Calculated properties

## Mn2Pd3Ni3 (P4mm)
PET-OMat-S (machine-learned potential) results
formation energy: -0.2 eV per atom

## trigonal CSiO₄ (P3̄m1)
r2SCAN results
formation energy: -1.5 eV per atom

## rhombohedral La₂Au₄GaSb (R3̄m), +2.4% biaxial (101̄0) strain at constant perpendicular cell length
PBEsol results
energy relative to the unstrained cell: 13.12 meV/atom
mean in-plane stress, positive in tension: 3.706 GPa

## cubic Lu₃PtNi₃Cd₈ (Fm3̄m)
PBE results
magnetic moment: 0.0 μB per atom

## monoclinic SiGe (C2/c), under 1.5 GPa pressure
HSE06@PBE results
calculated smallest direct gap: 1.194 eV

## monoclinic Mg₂Cd₃STe₄ (Cm)
LDA results
electron effective mass: 0.10 electron masses

## monoclinic InGaO₃ (Cm), -2.4% isotropic strain within the (010) plane
r2SCAN results
energy relative to the unstrained cell: 11.66 meV/atom
mean in-plane stress, positive in tension: -6.506 GPa

## hexagonal Ti₄ZnGeC₂ (P6̄m2)
PBE results
volume: 14 Å³ per atom

## WHfS2Se2 (Pm)
LDA results
density of states within about 0.4 eV of the Fermi level: 0.540 states/eV per atom

## orthorhombic YScInN₃ (Imm2), lattice parameters set to YScGaN₃ values
PBE results
calculated smallest direct gap: 1.719 eV

## fluorite MgF2 (Fm-3m)
PET-MAD-S 1.6+D3(BJ) (machine-learned potential) results
energy relative to the Pa-3 structure: 103.5 meV/atom

## SnSSe, two-dimensional crystal
PBEsol results
remark: doubtful
ionization energy: 6.3 eV

## monoclinic MgCdZn₂Se₄ (Pm)
MACE-MPA-0+D3(BJ) (machine-learned potential) results
remark: without LO-TO splitting
highest zone-center phonon: 282 cm⁻¹

## Ti5Mo2C3N4 (Imm2), +3% biaxial strain in the (100) plane
PBEsol results
energy relative to the unstrained cell: 31.95 meV/atom
mean in-plane stress, positive in tension: 16.86 GPa

## trigonal Ga₄N₃Sb (P3m1)
PET-OMat-S (machine-learned potential) results
formation energy: -0.3 eV per atom

## TaNbCo6 (P-6m2)
r2SCAN results
volume: 12 Å³ per atom

## hexagonal ZrN (P6₃/mmc), -0.5% isotropic strain within the (112̄0) plane
WC results
remark: doubtful
mean Fermi velocity: 4.650 10⁵ m/s

## tetragonal CsBr₂Cl (P4/mmm)
r2SCAN results
calculated band gap: 2.0 eV

## CdHg2Te3 (Imm2), -1.2% biaxial strain in the (001) plane
PBEsol results
energy relative to the unstrained cell: 1.252 meV/atom
mean in-plane stress, positive in tension: -0.476 GPa

## Al3V3N8 (Pm)
PBEsol results
volume: 12 Å³ per atom

## trigonal Ga₃Al₃As₅Sb (P3m1), -2% isotropic strain within the (0001) plane
PBEsol results
remark: without LO-TO splitting
highest zone-center phonon: 376 cm⁻¹

## NbMoS₃Se, two-dimensional crystal, under an in-plane biaxial strain of -1%
AM05 results
density of states within about 0.2 eV of the Fermi level: 0.617 states/eV per atom

## cubic TaPtSi (F4̄3m)
PBE results
volume: 18 Å³ per atom

## orthorhombic Zn₂SbTaAs₄ (Pmm2)
r2SCAN results
calculated band gap: 0.0 eV

## trigonal CdBe₃S₃Se (P3m1)
PBEsol results
formation energy: -0.8 eV per atom

## orthorhombic BaCaAsI (Pmm2)
r2SCAN results
electron effective mass: 0.36 electron masses

## trigonal Al₃PAsSb (P3m1), lattice parameters set to Ga₃PAsSb values
r2SCAN0 results
calculated smallest direct gap: 2.409 eV

## rhombohedral Zr₃Si₃N₈ (R3̄m)
PET-OMat-S+D3(BJ) (machine-learned potential) results
lowest optical phonon at the zone centre (negative if imaginary): 119.8 cm⁻¹

## cubic LuPtBi (P4̄3m)
PBE results
remark: doubtful: it includes the strain energy of another functional's geometry
energy relative to the F-43m order: 210.6 meV/atom

## orthorhombic Al₄P₃As (Amm2), +1.2% uniaxial strain parallel to [010]
HSE06 results
calculated band gap: 2.1 eV

## delta-NbN
PBEsol results
longitudinal speed of sound in a polycrystal: 7.898 km/s
transverse speed of sound in a polycrystal: 4.059 km/s
elastic Debye temperature: 613.4 K
measured: Debye temperature = 363 K (calorimetric, heat capacity); NbN (hexagonal epsilon-NbN, P63/mmc): longitudinal speed of sound = 8.77 km/s (ceramic, 300 K, ultrasonic interferometry), transverse speed of sound = 4.91 km/s (ceramic, 300 K, ultrasonic interferometry)

## orthorhombic TiGe₃O₈ (Immm)
PBE results
remark: doubtful
electron effective mass: 1.15 electron masses